Simulation summary

formula & space group & system & theory & result & measured \\
\hline
rhombohedral CdTeO$_3$ (cadmium tellurite) & R-3 & - & r²SCAN+rVV10 & ρ$_{calc}$ 5.87 g/cc; energy relative to competing phases 71 meV per atom; cohesive energy per atom 3.70 eV atom⁻¹ & CdTeO3 (cubic): density = 5.99 g/cm³ \\
wurtzite MnO & P63mc & - & r²SCANh & highest magnetic moment on any atom 3.98 μB; magnetisation μ$_{0M}$ 0.00 T & MnO (rock-salt, Fm-3m): ordered moment = 4.7 μB (for Mn) \\
orthorhombic PbHfO$_3$ (lead hafnium oxide) & Pnma & - & r²SCAN & net magnetization 0.00 Bohr magnetons per atom & - \\
Sc3TiFe2Si4 & Cm & - & GGA-PBE & volume per atom 15.7 A^3/atom & - \\
monoclinic Ba$_2$SiO$_3$(CO$_3$) & P2$_1$ & start: r²SCAN & GW (G0W0 from r²SCAN) & calculated E$_g$ 7.84 eV & - \\
trigonal Rb$_2$LiFeF$_6$ & P-3m1 & - & r²SCAN+U & volume per atom 15.3 A^3/atom & Rb2LiFeF6 (R-3m): volume = 14.37 Å³/atom (diffraction) \\
triclinic Sr$_2$Pt$_5$O$_{12}$ & P-1 & - & r²SCAN+rVV10 & net magnetization 0.00 Bohr magnetons per atom & - \\
rhombohedral Co$_{10}$Ge$_3$O$_{16}$ & R-3m & - & r²SCAN+U+rVV10 & E$_f$ -1.48 eV atom⁻¹ & - \\
orthorhombic Gd$_3$Ni & Pnma & - & GGA-PBE & ρ$_{calc}$ 8.20 g/cc; energy relative to competing phases -11 meV per atom; cohesive energy per atom 4.18 eV atom⁻¹; DOS at E$_F$ 1.38 per eV per atom & - \\
rhombohedral LiTaTeO$_6$ & R3 & - & HSE & calculated E$_g$ 4.30 eV & - \\
rhombohedral MgZrN$_2$ & R-3m & - & r²SCAN & ρ$_{calc}$ 5.20 g/cc; energy relative to competing phases 11 meV per atom; cohesive energy per atom 5.84 eV atom⁻¹ & - \\
monoclinic Li$_2$CaGeO$_4$ (lithium calcium germanate) & Pc & - & r²SCAN & E$_f$ -2.40 eV atom⁻¹ & - \\